DFT results

Formula  Symmetry  Case  Functional  Theoretical band-gap energy [eV]  measured
HgBr2  P42/nmc  -1% biaxial strain in the (001) plane  HSE06@PBE  2.4  unstrained HgBr2 (Cmc21): band gap = 3.6 eV (diffuse reflectance)